We ran r2SCAN on a substitutional Sc impurity at the Zr site in Zr₂CSn MAX phase (25% Sc-doped) and found that its average DOS within approximately ±0.4 eV of the Fermi level is 0.350 states/eV per atom.

When a slab model of the (110) surface of Sc₂YN₃ (roughly 9 Å in thickness, a {100} face of the cubic parent, outermost yttrium substituted with indium) is calculated with PBEsol, the average nearest-neighbor distance is 2.215 Å, the separation of the outermost nuclei along the surface normal is 7.007 Å and the separation between a replacement atom and the closest atom in the rest of the thin film is 2.309 Å.

We ran rSCAN on Nb₄LiNa₃O₁₂ (#146) (remark: doubtful) and found that its hole conductivity effective mass (directional harmonic mean) is 3.660 m_0.

We ran PBEsol on neutral interstitial N in Al₃Ga₃N₅P (#156) (36-atom supercell, elemental reference states) and found that its E_f is -0.80 eV.

When a sheet of 3R-MoS2 (R3m) (1 layer) is calculated with PET-MAD-S 1.6+D3(BJ) (machine-learned potential), the energy of cleavage is 0.47 J/m2.

We ran PBE on SnGe (#194) and found that its mean atomic volume is 25.1 Å3/atom.

When the (001) facet of chromium(II) fluoride (CrF₂) (#14) (7.1 Å thick layer) is calculated with PBE, the workfunction is 4.59 eV.

When Ta substituting for Ti in TiSnS2Se2 (P3m1) (1 in 4) is calculated with optB86b-vdW (remark: doubtful: it includes the strain energy of another functional's geometry), the substitutional energy is 0.93 eV.

We ran LDA on MnHf₂As₂ (#8) and found that its average DOS within approximately ±0.4 eV of the Fermi level is 0.630 states/eV per atom, its spin polarization near the Fermi level is 2.73 % and its maximum spin magnetic moment on a single atom is 2.392 μ_B.

When ilmenite-type MgGeO3 (R-3) is calculated with PBEsol, the mean atomic volume is 9.8 Å3/atom. Measurements on MgGeO3 (R-3) find a volume of 9.67 Å³/atom (diffraction).

We ran PET-OMAD-S (machine-learned potential) on the (101̄0) facet of WZ aluminum arsenide (10.4 Å thick layer) and found that its γ_surf is 0.69 J/m2.

We ran LDA on Pb₃SnI₈ (#164) (remark: doubtful) and found that its hole conductivity effective mass (directional harmonic mean) is 0.600 m_0.

When the (100) facet of AgInTe₂ (#113) (7.3 Å thick layer) is calculated with r2SCAN, the electron affinity is 4.32 eV.

We ran AM05 on rutile titanium dioxide (remark: doubtful: it includes the strain energy of another functional's geometry) and found that its formation energy is -3.10 eV per atom. In experiments on it, the formation enthalpy is -218 kcal/mol (rutile).

When Se substituting for P (next to 3 Ga and 1 In) in InGa2P2As (P3m1) (1 in 8) is calculated with PBEsol, the a-axis length is 4.046 Å, the c-axis length is 9.836 Å, the mean dopant-site bond length (CN = 4) is 2.631 Å and the volumetric strain based on volume per atom is 2.382 %.

We ran r2SCAN+rVV10+SOC on Ga₂In₂TeS₃ (#160) (remark: doubtful: it includes the strain energy of another functional's geometry) and found that its mixing energy relative to InGaS₂ and InGaTe₂ in the R3m structure is 68.90 meV atom⁻¹.

When the (110) surface of Se (Pbam) (14.5 Å film) is calculated with LDA (remark: doubtful: it includes the strain energy of another functional's geometry), the γ_surf is 0.25 J/m2. When Se (P3121) is measured, the mean surface energy is 0.291 J/m² (sessile drop).

When a sheet of alpha-GeSe (Pnma) (2 layers) is calculated with r2SCAN+rVV10, the hole conductivity effective mass (directional harmonic mean) is 0.264 m_0.

We ran r2SCAN on the (112̄0) facet of Al₂CS (#160) (13.8 Å thick layer) and found that its computed energy band gap is 1.15 eV.

When a substitutional Bi impurity at the Ge site (next to 4 Ge) in Ge₂Si (#119) (1/20 substitution) is calculated with mBJ, the computed widest band gap in the vicinity of the Fermi level is 1.024 eV and the computed HOMO-LUMO energy gap ΔEHL is 0.000 eV.

We ran PBEsol on a neutral Mo-on-Fe antisite in Fe₃Mo (#194) (Mo-rich limit, 24-atom supercell) and found that its E_f is 0.98 eV.

We ran rev-vdW-DF2 on a neutral Ga-on-Li antisite in B32 GaLi (Li-rich limit, 32-atom supercell) (remark: doubtful: it includes the strain energy of another functional's geometry) and found that its E_f is 1.94 eV.

We ran MS2 on the (112̄0) facet of AlGaP₂ (#160) (11.6 Å thick layer) and found that its electron affinity is 4.37 eV.

We ran HSE03 on the (0001) surface of α-quartz SiO2 (P3121) (7.4 Å film) and found that its computed energy band gap is 4.84 eV. Experiment gives bulk SiO2 (quartz, P3121) a band gap of 9.0 eV (approximate).

We ran RPBE on a substitutional Pb impurity at the In site (site 3 of 4) in GaIn₄Sb₅ (#8) (1/12 substitution) (remark: doubtful: it includes the strain energy of another functional's geometry) and found that its substitutional energy is 0.86 eV.

When Mo₅Se₇Te₃ (#8) is calculated with PET-OMAD-S+D3(BJ) (machine-learned potential) (remark: without LO-TO splitting), the ω_max(Γ) is 335 cm⁻¹.

When RuNiSi2 (P4/mmm) is calculated with PBEsol, the average DOS within approximately ±0.4 eV of the Fermi level is 0.369 states/eV per atom.

When a slab model of the (010) surface of AlGa₂NP₂ (~7 Å thick, indexed on the ordered crystal's axes, outermost P replaced by As) is calculated with HSE06@PBE, the ionization potential is 5.92 eV.

When SnPbTe₂ (#123) is calculated with HSE06@PBE, the computed energy band gap is 0.37 eV.

We ran PBE+D3(BJ) on a 2D sheet of Mn₂CrO₆ (#64) (1L) and found that its electron affinity is 7.18 eV.

When the (100) facet of MoSi2-type CuHf₂ (4.7 Å thick layer) is calculated with r2SCAN, the workfunction is 3.60 eV.

When a substitutional I impurity at the Te site (site 1 of 3) in MoWSeTe₃ (#156) (1/12 substitution) is calculated with rev-vdW-DF2 (remark: doubtful), the substitutional energy is 0.71 eV.